We ran DFT (PBEsol) on Sn5GeN8 (#166) and found that its Vickers hardness (empirical estimate) is 15.40 GPa, its longitudinal speed of sound in a polycrystal is 6.607 km/s, its transverse speed of sound in a polycrystal is 3.743 km/s and its elastic Debye temperature is 531.4 K.

When In2Al2PSbAs2 (Cmm2) is calculated with DFT (PBEsol), the Vickers hardness (empirical estimate) is 4.632 GPa, the longitudinal speed of sound in a polycrystal is 4.698 km/s, the transverse speed of sound in a polycrystal is 2.570 km/s and the elastic Debye temperature is 287.3 K.

When B4As3P (#215) is calculated with DFT (PBEsol), the Vickers hardness (empirical estimate) is 20.45 GPa, the longitudinal speed of sound in a polycrystal is 8.319 km/s, the transverse speed of sound in a polycrystal is 5.342 km/s and the elastic Debye temperature is 741.3 K.

We ran DFT (PBEsol) on Al5Ga3P4As4 (Cm) and found that its Vickers hardness (empirical estimate) is 6.177 GPa, its longitudinal speed of sound in a polycrystal is 5.891 km/s, its transverse speed of sound in a polycrystal is 3.361 km/s and its elastic Debye temperature is 396.9 K.

When B8P6SbAs (#38) is calculated with GFN1-xTB (tight binding), the Vickers hardness (empirical estimate) is 18.84 GPa, the longitudinal speed of sound in a polycrystal is 9.108 km/s, the transverse speed of sound in a polycrystal is 5.687 km/s and the elastic Debye temperature is 801.3 K.

When Ga3SiCPN2 (#6) is calculated with DFT (PBEsol), the Vickers hardness (empirical estimate) is 13.91 GPa, the longitudinal speed of sound in a polycrystal is 7.440 km/s, the transverse speed of sound in a polycrystal is 4.302 km/s and the elastic Debye temperature is 606.9 K.

We ran GFN1-xTB (tight binding) on Ge3C (#44) and found that its Vickers hardness (empirical estimate) is 7.557 GPa, its longitudinal speed of sound in a polycrystal is 5.606 km/s, its transverse speed of sound in a polycrystal is 3.088 km/s and its elastic Debye temperature is 389.6 K.

We ran DFT (PBEsol) on SnGeSi4N8 (Pm) and found that its Vickers hardness (empirical estimate) is 12.42 GPa, its longitudinal speed of sound in a polycrystal is 8.554 km/s, its transverse speed of sound in a polycrystal is 4.416 km/s and its elastic Debye temperature is 648.5 K.

When Al5As3PSb (#8) is calculated with DFT (PBEsol), the Vickers hardness (empirical estimate) is 5.722 GPa, the longitudinal speed of sound in a polycrystal is 5.778 km/s, the transverse speed of sound in a polycrystal is 3.237 km/s and the elastic Debye temperature is 374.3 K.

When Sn3SiGe (#74) is calculated with DFT (PBEsol), the Vickers hardness (empirical estimate) is 4.079 GPa, the longitudinal speed of sound in a polycrystal is 4.104 km/s, the transverse speed of sound in a polycrystal is 2.273 km/s and the elastic Debye temperature is 245.3 K.

We ran r2SCAN meta-GGA on spinel Sn3N4 and found that its Vickers hardness (empirical estimate) is 16.21 GPa, its longitudinal speed of sound in a polycrystal is 6.682 km/s, its transverse speed of sound in a polycrystal is 3.809 km/s and its elastic Debye temperature is 533.1 K. Experimentally, Sn3N4 (Fd-3m) has a nanoindentation hardness of 13 GPa (polycrystal, load 0.003 N, nanoindentation).

When B4AsP3 (#215) is calculated with r2SCAN meta-GGA, the Vickers hardness (empirical estimate) is 24.82 GPa, the longitudinal speed of sound in a polycrystal is 10.29 km/s, the transverse speed of sound in a polycrystal is 6.744 km/s and the elastic Debye temperature is 957.5 K.